Computed values

Task: estimate the LDA result for monoclinic Pt2Sn2TaSe10 (C2/m).
Answer: electronic density of states near the Fermi level (within about 0.4 eV) 0.299 states/eV per atom

Q: What does rSCAN give for LaTaO4 (I41/amd)?
A: The conduction-band effective mass is 0.72 m_e.

Task: estimate the HSE06 result for SrLa2Al2Ge4 (P1) (Cm order).
Answer: electronic density of states near the Fermi level (within about 0.4 eV) 0.335 states/eV per atom

Task: estimate the PBEsol result for NbRuCoPt (Pmmm) (+3% biaxial strain in the (001) plane, other dimensions held).
Answer: electronic density of states near the Fermi level (within about 0.2 eV) 0.876 states/eV per atom, mean Fermi velocity ⟨v_F⟩ 3.288 10⁵ m/s, energy relative to the unstrained structure 45.08 meV/atom and average in-plane stress (tensile positive) 16.60 GPa

Q: What does vdW-DF3-opt2 give for rock-salt CdTe (Fm-3m) (biaxial ε_∥ = +0.75%, (111) plane)?
A: The electronic density of states near the Fermi level (within about 0.2 eV) is 0.488 states/eV per atom, the mean Fermi velocity ⟨v_F⟩ is 5.526 10⁵ m/s, the energy relative to the unstrained structure is 0.468 meV/atom and the average in-plane stress (tensile positive) is 0.490 GPa.

Task: estimate the rev-vdW-DF2 result for Cd2SSe (R-3m) (+4.5% shear strain between [1-100] and [11-20]).
Answer: energy relative to the unstrained structure 4.005 meV/atom and shearing stress (τ) 1.372 GPa

Q: What does r²SCAN0 give for rhombohedral Al7PAs2Sb4 (R3m) (at 4 GPa)?
A: The computed smallest valence-to-conduction band gap at the same k-point is 2.121 eV.

As measured, unstrained Fe0.25Ni0.75 (Pm-3m) has a saturation moment per atom of 1.22 μB (single crystal, 300 K, atomically ordered, volume magnetization).
Task: estimate the PBEsol+SOC result for L12 FeNi3 (Pm-3m) (biaxial ε_∥ = +3%, (111) plane).
Answer: magnetic moment 1.2 μB per atom

Q: What does r2SCAN give for CuZr (Cm) (-1.5% uniaxial strain along [001])?
A: The longest center-to-vertex distance in the Zr coordination polyhedron is 3.361 angstrom and the average transverse strain is 0.633 %.

Q: What does HSE06 give for cubic SnCuPd2 (Fm-3m) (remark: doubtful: it includes the strain energy of another functional's geometry)?
A: The E_form is -0.6 eV atom⁻¹.

Measurements on unstrained Cu2ZnGeS4 (I-4) find a refractive index of 2.65 (at 886 nm, variable-angle spectroscopic ellipsometry).
Q: What does HSE06 give for stannite Cu2ZnGeS4 (I-42m) (+1% uniaxial strain along [001])?
A: The lowest photon energy hν with α ≥ 10 μm⁻¹ is 3.039 eV, the 589 nm reflectivity is 20.83 %, the real part of the complex refractive index at 589 nm is 2.677, the optical constant k at λ = 589 nm is 0.071, the real part of the complex refractive index at 193 nm is 2.519 and the optical constant k at λ = 193 nm is 1.321.

Q: What does PBEsol give for monoclinic NbTaFeO6 (Cm) (all spins aligned parallel)?
A: The atomic volume is 12 Å^3/atom.